Computed values

formula & space group & case & functional & remark & bulk modulus [GPa] & experiment \\
\hline
anatase-type zirconia & - & - & PBE & - & 173 & ZrO2 (P21/c): bulk modulus 187 GPa (single crystal, average of single-crystal elastic constants from Brillouin scattering) \\
PbFCl-type BaFCl & - & - & PET-OMat-S (machine-learned potential) & - & 40 & bulk modulus 62 GPa \\
TiPtAl₂ & Fm-3m & - & PBEsol & - & 153 & - \\
AgAl₂NbCo₈ & P3m1 & - & PET-OMat-S (machine-learned potential) & - & 159 & - \\
PdNi₃SiGe₃ & Pm & - & MACE-MPA-0 (machine-learned potential) & - & 131 & - \\
L12 GaNi₃ & - & - & PBEsol & - & 210 & - \\
Si₄GeSn₃ & Cm & - & PET-OMat-S (machine-learned potential) & - & 57 & - \\
Ni₃Ag₃Sn₂ & Pmm2 & - & MACE-MPA-0 (machine-learned potential) & - & 99 & - \\
α-tin & - & - & PBEsol+D3(BJ) & - & 46 & bulk modulus 43 GPa (diamond cubic (alpha)) \\
ScIn2AlO6 & R3 & - & SevenNet-0 (machine-learned potential) & - & 164 & - \\
VMo3Ge4Si4 & Imm2 & - & SevenNet-0 (machine-learned potential) & - & 179 & - \\
wurtzite indium phosphide & - & - & MACE-MPA-0 (machine-learned potential) & - & 65 & InP (F-43m): bulk modulus 72.47 GPa \\
K₂BiSbTe₄ & C2/m & lattice parameters set to Tl₂BiSbTe₄ values & PBEsol & - & 39 & - \\
Cs₂RbF₃ & I4/mmm & - & PBE & - & 21 & - \\
In₅Ga₃Te₈ & P3m1 & - & MACE-MPA-0+D3(BJ) (machine-learned potential) & - & 21 & - \\
PtSi & Pm-3m & on the lattice of CoSi & RPBE & - & 644 & - \\
Fe₂PtPd₂Ni₃ & Pmm2 & - & PET-OMat-S (machine-learned potential) & - & 119 & - \\
NiPdSi₂ & P2₁ & - & PET-OMat-S (machine-learned potential) & - & 157 & - \\
laurite (ruthenium disulfide) & - & - & r²SCAN & - & 183 & - \\
SnSi₂Ge₃ & Cm & Cm ordered phase, 44% dissimilar pairs & GFN1-xTB (tight binding) & - & 70 & - \\
PbGeO₄ & Cmmm & - & PBE & - & 154 & - \\
Al2MoO6 & P42/mnm & - & PBE & - & 207 & - \\
B2 PdAl & - & - & PBEsol & - & 171 & - \\
argutite (germanium dioxide) & - & 8 GPa & PBE+D3(BJ) & doubtful & 259 & GeO2 (argutite, P42/mnm) at ambient pressure: bulk modulus 258 GPa (isothermal) \\
zinc-blende SiGe & F-43m & - & optB88-vdW & - & 71 & - \\
Li₄CoCuIn₂ & R3m & - & MACE-MPA-0 (machine-learned potential) & - & 47 & - \\
ZrTaSi₂ & P4/mmm & - & PBEsol & - & 144 & - \\
CuIn₂AsS₂ & I-4m2 & - & PBEsol & - & 67 & - \\
B6N5P & R32 & - & rVV10 & - & 115 & - \\
ZnSnO₂ & I4mm & - & SevenNet-0+D3(BJ) (machine-learned potential) & - & 85 & - \\
Be₅Zn & P6/mmm & - & PBE & - & 108 & - \\
Cu3Au-type Mg₃In & - & - & PET-OMat-S (machine-learned potential) & - & 36 & - \\